First-principles data

## anti-CdCl2-type Cs2O (R-3m), +2.4% biaxial strain in the (0001) plane, other dimensions held
PET-MAD-S 1.6 (machine-learned potential) results
remark: doubtful: it relaxed to a cell whose proportions differ from the given one's by over 8%; without LO-TO splitting
highest optical phonon frequency at Γ: 245 cm^-1

## sinoite (disilicon dinitride oxide)
DFT-r2SCAN results
remark: without LO-TO splitting
highest optical phonon frequency at Γ: 1082 cm^-1

## tetragonal SnWO5 (I4mm, #107)
PET-OMAD-S (machine-learned potential) results
remark: without LO-TO splitting
highest optical phonon frequency at Γ: 1008 cm^-1

## monoclinic Ge2WO5 (C2/m, #12)
PET-MAD-S 1.6 (machine-learned potential) results
remark: without LO-TO splitting
highest optical phonon frequency at Γ: 957 cm^-1

## orthorhombic CuBiCl4 (Cmmm, #65)
DFT-r2SCAN results
remark: without LO-TO splitting
highest optical phonon frequency at Γ: 278 cm^-1

## tetragonal NbRu2Al (P4/mmm, #123), sheared by +4.5% between the [110] and [001] axes
DFT (LDA) results
remark: without LO-TO splitting
highest optical phonon frequency at Γ: 381 cm^-1

## monoclinic HfMoO5 (C2/m, #12), uniaxial strain ∥ [100]: -0.8%
PET-OMat-S (machine-learned potential) results
remark: without LO-TO splitting
highest optical phonon frequency at Γ: 910 cm^-1

## rhombohedral ordered In0.8Al0.2P (R3m, #160)
GFN1-xTB (tight binding) results
remark: without LO-TO splitting
highest optical phonon frequency at Γ: 370 cm^-1

## HfZrO4 (P-4m2), -0.8% uniaxial strain along [110]
DFT-PBE results
remark: without LO-TO splitting
highest optical phonon frequency at Γ: 647 cm^-1

## alpha-cristobalite SiO2 (P41212), +2% uniaxial strain along [001]
DFT-PBEsol results
remark: without LO-TO splitting
highest optical phonon frequency at Γ: 1194 cm^-1
measured: unstrained SiO2 (P41212): highest zone-centre phonon 1196 cm⁻¹ (powder, infrared spectroscopy)

## W2MoN3 (P-6m2), +2% biaxial strain in the (0001) plane, other dimensions held
PET-MAD-S 1.6 (machine-learned potential) results
remark: without LO-TO splitting
highest optical phonon frequency at Γ: 467 cm^-1

## monoclinic BiInTa2Se8 (P2, #3)
MACE-MPA-0+D3(BJ) (machine-learned potential) results
remark: without LO-TO splitting
highest optical phonon frequency at Γ: 196 cm^-1